defect stannite ZnIn2Se4 (I-42m), (101) surface, 10.5 Å film by DFT (PBE) → ionization potential 5.74 eV
ScAlO3 (C2/m), (001) surface, 19.2 Å film by DFT-LDA → ionization potential 6.46 eV
PtTe2, sheet by HSE06 hybrid DFT → ionization potential 5.12 eV
open-framework Si (Si24), (0 0 1) surface, H-terminated 6.4 Å slab by DFT (PBE) → ionization potential 4.55 eV
Mg6SiSnGe (Imm2, no. 44), (1 0 0) surface, film 4.6 angstroms in thickness by HSE06 hybrid DFT → ionization potential 3.99 eV
GaP, slab model of the (110) surface, t ≈ 8 Å, outermost P atoms replaced with Sb by DFT-LDA → ionization potential 4.33 eV
Mg3NiC4 (Immm), (010) surface, 8.6 Å film by r2SCAN meta-GGA → ionization potential 3.91 eV
BAlAsSb (R3m, no. 160), (11-20) surface, film 7.8 angstroms in thickness by HSE03 → ionization potential 5.31 eV
Ga2SeS (P3m1), sheet, 1 layer by r2SCAN+D4 (remark: doubtful) → ionization potential 6.45 eV
ZnCl2 (I-42d), (110) surface, 5.8 Å film by HSE06@PBE → ionization potential 8.38 eV
wurtzite SiGe (P63mc), (11-20) surface, 7.8 Å film, hydrogen-capped by DFT (PBEsol) → ionization potential 4.76 eV
RbSrCO3F (P-6m2, no. 187), (11-20) surface, film 10.5 angstroms in thickness by HSE06 hybrid DFT → ionization potential 6.53 eV
zinc-blende AlP (F-43m), (110) surface, 13.5 Å film by r2SCAN meta-GGA → ionization potential 5.96 eV
Al2PSb (R3m, no. 160), (11-20) surface, film 8.2 angstroms in thickness by DFT (PBEsol) → ionization potential 5.16 eV
WMoSTe3 (Cm, no. 8), 2D slab, 2 layers thick by vdW-DF-cx (remark: doubtful) → ionization potential 5.21 eV
Cu2O (Pn-3m, no. 224), (1 1 1) surface, film 7.3 angstroms in thickness by DFT (PBEsol) → ionization potential 4.91 eV [measured: ionisation energy 5.78 eV ((111) face, 90 K, 6 eV laser photoemission)]
InAlN2 (P3m1, no. 156), (11-20) surface, film 6.7 angstroms in thickness by PBEsol+D3 → ionization potential 5.41 eV
In4Te2SeS, 2D slab by r2SCAN meta-GGA → ionization potential 5.91 eV
In2AlSb3 (I-4m2), (100) surface, 4.5 Å film by r2SCAN meta-GGA → ionization potential 5.07 eV
In2PAs (I-42d, no. 122), (1 1 0) surface, film 17.2 angstroms in thickness by DFT (PBE) → ionization potential 4.99 eV
NaCl-type BaO, (0 0 1) surface, film 11.0 angstroms in thickness by HSE06@PBE → ionization potential 4.23 eV [measured: BaO (Fm-3m): ionisation energy 5 eV (photoemission threshold)]
In3GaP4 (Cm, no. 8), (0 1 0) surface, film 10.2 angstroms in thickness by DFT (PBEsol) → ionization potential 5.31 eV
MnPtS4 (P2/m, no. 10), 2D slab, 1L nanosheet by r2SCAN meta-GGA → ionization potential 6.33 eV
A-type Lu2O3 (P-3m1), (0001) surface, 11.4 Å film by HSEsol → ionization potential 7.73 eV
CaMgH4 (P21/m, no. 11), (1 0 0) surface, film 17.3 angstroms in thickness by PBE+D4 → ionization potential 5.84 eV
Mg2Zn4S3Te3 (Cm), (010) surface, 12.4 Å film by PBEsol+D3(BJ) → ionization potential 5.51 eV
HfS2 (P63mc), sheet, 1 layer by PBE+D3(BJ) → ionization potential 6.35 eV
ZnGePAs (R3m, no. 160), (11-20) surface, film 8.0 angstroms in thickness by optB86b-vdW → ionization potential 5.06 eV
Sn2SeTe (R-3m, no. 166), (11-20) surface, film 4.3 angstroms in thickness by DFT (PBEsol) → ionization potential 4.77 eV
trigonal Te (P3121, no. 152), (0001) surface, film 6.0 angstroms in thickness by HSE06 hybrid DFT → ionization potential 5.61 eV [measured: Te (P3121): ionisation energy 4.9 eV (photoemission threshold)]
InGaAs2 (Cm, no. 8), (0 1 0) surface, film 6.3 angstroms in thickness by DFT-LDA → ionization potential 5.06 eV
Sn2GeSe6 (P-31m), sheet, 1 layer by HSE06@PBE → ionization potential 6.26 eV